First-principles data

formula  space group  system  functional  remark  ω_max(Γ) [cm⁻¹]  expt.
cubic TaC  -  -  PBE  without LO-TO splitting  549  -
SrLa₂Hf₃O₉  P3̄m1, No. 164  -  SevenNet-0 (machine-learned potential)  without LO-TO splitting  657  -
Sr₂CuTeO₆  Fm3̄m, No. 225  -  PBE  without LO-TO splitting  556  Sr2CuTeO6 (I4/m): highest zone-centre phonon = 750.6 cm⁻¹ (polycrystal, 295 K, Raman)
CdHgTe₂  P3m1, No. 156  (0001)-plane biaxial strain: +1.5%, cell clamped out of plane  Stillinger-Weber (force field)  without LO-TO splitting  193  -
SnSi₃  R3m, No. 160  ε = +3% along [0001], all other strain components zero  PBEsol  without LO-TO splitting  437  -
ScTaO4  Cmmm  -  PBEsol  without LO-TO splitting  813  -
Ca₂Pb₃Sn₃  P4̄m2, No. 115  -  PET-MAD-S 1.6 (machine-learned potential)  without LO-TO splitting  162  -
HfWTi2O8  Pm  -  SevenNet-0 (machine-learned potential)  without LO-TO splitting  689  -